First-principles data

[SevenNet-0 (machine-learned potential)] BaLaBS4 (space group C2/m): lowest Γ-point phonon frequency excluding acoustic modes (imaginary reported as negative) = 51.99 1/cm
[rev-vdW-DF2] InAl5As3Sb3 (space group P3m1, #156): calculated band gap = 0.25 eV
[MACE-MPA-0 (machine-learned potential)] CsKSe (space group P42/mmc, #131), on the lattice of CsKS: lowest Γ-point phonon frequency excluding acoustic modes (imaginary reported as negative) = 28.40 1/cm
[GFN1-xTB (tight binding)] Si2GeSn (space group Cm) (remark: without LO-TO splitting): ω_max(Γ) = 467 1/cm
[DFT-PBEsol] La2HfO5 (space group C2/c, #15): low-frequency dielectric constant = 24.2
[r2SCANh] GdAgTe2 (space group P-421m): volume per atom = 30.6 A^3/atom
[DFT (LDA)] Ti6Te3Se (space group Amm2, #38) (remark: doubtful: it includes the strain energy of another functional's geometry): Ti3Te2–Ti3Se2 mixing energy (I4/mmm endmembers as reference) = 7.707 meV/atom
[SOGGA11] V5Zn (space group Cmmm, #65): volume per atom = 14.4 A^3/atom
[PET-OMat-S (machine-learned potential)] D022 TaNi3 (space group I4/mmm), +2.4% biaxial strain in the (100) plane, other dimensions held (remark: without LO-TO splitting): ω_max(Γ) = 223 1/cm
[PET-OMat-S (machine-learned potential)] MoCo3 (space group P63/mmc, #194), on the lattice of MoRh3 (remark: without LO-TO splitting): ω_max(Γ) = 175 1/cm
[GFN1-xTB (tight binding)] Ag4Cl3Br (space group I-42m, #121), +1.5% uniaxial strain along [001]: strain energy = 0.184 meV/atom, uniaxial tensile stress (negative in compression) = 0.139 GPa
[hybrid DFT (HSE06)] WTiSiC3 (space group P3m1): formation energy per atom = 0.12 eV/atom
[DFT-PBEsol] Mg2TeO5 (space group Cmcm): direction-averaged hole mass mh (harmonic mean) = 2.373 m_0, longitudinal wave velocity of the polycrystalline aggregate = 6.917 km/s
[DFT (r2SCAN)] CuBS2 (space group I-42d, #122), -0.5% uniaxial strain along [110]: unit-cell edge length a = 4.974 angstrom, c-axis lattice parameter = 9.067 angstrom, volumetric mass density = 4.099 g cm⁻³, mean nearest-neighbor separation = 2.024 angstrom, distance from sulfur to the closest atom in its first coordination shell = 1.947 angstrom, longest S–neighbour distance in the first coordination sphere = 1.949 angstrom [experimental value: unstrained CuBS2 (I-42d): a = 5.044, c = 8.947 Å (powder X-ray diffraction)]
[r2SCANh] Cd2HgZnTe4 (space group R3m, #160): calculated band gap = 1.11 eV
[evGW@r2SCAN] InGa2As3 (space group I-4m2, #119): calculated minimum direct band gap = 1.047 eV